First-principles data

compound & space group & case & method & remark & result & expt. \\
\hline
cubic Cl2 Hg3 Te2 & I2_13 & - & r2SCAN+rVV10 & - & volume 29 Å³/atom & volume 29.01 Å³/atom (diffraction) \\
tetragonal Mg1 Si2 Yb2 (221) surface & P4/mbm & - & r2SCAN+rVV10 & - & surface energy 1.4 J/m2 & - \\
tetragonal C1 N1 Th2 & I4_1/amd & - & r²SCAN & - & magnetic moment 0.0 μB/atom & - \\
trigonal Ge1 In1 O6 Sb1 & P312 & - & r²SCAN & - & density 6.60 g/cm³; energy above competing phases 14 meV/atom; cohesive energy 4.62 eV/atom & - \\
Si: the Si(001) surface with 1 F, 1 Si and 1 H added, structure 91bb18 & - & - & our DFT code (PBEsol) & - & energy from the start -0.61 eV & - \\
monoclinic Au2 Cs1 Cu1 S2 & C2/m & - & r2SCAN+rVV10 & - & formation energy -0.4 eV/atom & - \\
ZnSe & P-3m1 & - & r2SCAN+rVV10 & - & formation energy -0.7 eV/atom & ZnSe (F-43m): formation enthalpy -163 kJ/mol (298 K) \\
YPd2Al3 & P6/mmm & (10-10) surface & RPBE & - & adsorption energy of C by RPBE 2.01 eV & - \\
tetragonal K2 S4 Zn3 & P-4m2 & substitutional P on the S site & the study of a defect in HSE06 (on r2SCAN's structures) & - & defect's donor level by HSE06, below the conduction-band bottom 2.50 eV; defect's acceptor level by HSE06, above the valence-band top 0.74 eV; defect's deepest level by HSE06, from the nearer band edge 0.74 eV & - \\
WSe2, doped with 10^20.51 cm⁻³ Nb, grown at 1100 °C with anion share 0.55 & - & - & our DFT code (r2SCAN) & - & log10 of the holes per cm³ 20.51; acceptor level 0.0823 eV; log10 of the solubility per cm³ 21.08; supersaturation -0.383 eV & - \\
trigonal lithium hexafluoroplumbate & P-31m & - & r2SCAN+rVV10 & - & volume 11 Å³/atom & - \\
cubic Pt1 V7 (100) surface & Pm-3 & - & PBE & - & surface energy 2.7 J/m2 & - \\
tetragonal Dy1 O4 Pa1 & P4/mmm & - & r²SCAN & 4f levels left out & calculated band gap 2.8 eV & - \\
CuGaSe2 doped to 10^20.7 cm⁻³ with zinc, grown at 950 °C in 10^0 bar of hydrogen with anion and copper shares of 0.9 and 1 respectively, and subsequently annealed at 400 °C & - & - & HSE (33% exact exchange) defect energies with mass action & - & log10 of the holes per cm³ 19.99; log10 of the compensating charge per cm³ 20.32; log10 of the solubility per cm³ 20.86; supersaturation -0.0391 eV & - \\
orthorhombic Ba2 Sb2 Sr1 & Pnma & - & r²SCAN & - & volume 43 Å³/atom & - \\
monoclinic Rh1 Te4 & P2_1/c & - & r²SCAN & - & formation energy -0.2 eV/atom & - \\
orthorhombic Hf1 N1 Ti1 Zn1 (001) surface & Cmcm & - & r²SCAN & - & work function 3.8 eV & - \\
hexagonal Ac1 Ga3 Pd2 & P6/mmm & - & r²SCAN & - & magnetic moment 0.0 μB/atom & - \\
InSe–20% GaSe solid solution with 10^16.6 cm⁻³ Cd doping, grown at 500 °C (anion share 1) & - & - & VASP (PBEsol with hybrid band edges) & - & log10 of the holes per cm³ 15.67; supersaturation -0.0567 eV & - \\
GdIBrCl & C2/m & - & r2SCAN+rVV10 & the magnetic order is undecided & magnetic moment 1.8 μB/atom & - \\
orthorhombic Ac1 B2 Ru2 & Fddd & - & PBE & - & volume 16 Å³/atom & - \\
trigonal magnesium monoiodide (0001) surface & P-3m1 & - & r2SCAN+rVV10 & - & surface energy 0.1 J/m2 & - \\
cubic nickel beryllide & Pm-3m & face: (1 0 0) & r²SCAN & - & surface energy of the lowest termination of (100) 2.46 J/m²; work function of the lowest termination of (100) 3.27 eV & - \\
trigonal In2 Se24 Sm11 Tl11 & P-3m1 & - & r2SCAN+rVV10 & - & volume 29 Å³/atom & - \\
LiPbF3 & R3m & - & r²SCAN & - & volume 12 Å³/atom & - \\
K2GeF6:Mn4+ (P = 8 GPa) & - & - & embedded-cluster CASCI(3,5) on r2SCAN orbitals & - & ²E level 1.797 eV; Stokes shift of ⁴T2 0.369 eV; emission energy 1.797 eV & - \\
rhombohedral B6 Ta1 Ti1 W1 & R3m & - & r²SCAN & - & density 10.06 g/cm³; energy above competing phases 99 meV/atom; cohesive energy 7.05 eV/atom; states at Fermi level 0.36 per eV per atom & - \\
BMe(CF3)(SMe), 300 °C & - & - & B3LYP-D3(BJ) saddle energies with OrbMol vibrations in transition-state theory and a hole-coating simulation & - & log10 of the exposure that coats the hole, in Pa·s 3.99; log10 of the slower surface's coated share -0.04 & - \\
distorted antiperovskite Ca3AsN & - & - & r2SCAN+rVV10 & - & formation energy -1.3 eV/atom & - \\
monoclinic Na1 O2 Rb1 Zn1 & C2/c & - & r²SCAN & - & density 4.37 g/cm³; energy above competing phases -24 meV/atom; cohesive energy 3.30 eV/atom & - \\
rhombohedral Ba1 Hf2 O6 Pb1 & R3 & - & HSE06 & - & calculated band gap 4.9 eV & - \\
tetragonal Ba1 Be1 O5 Y2 & I4/mcm & - & r²SCAN & - & volume 12 Å³/atom & - \\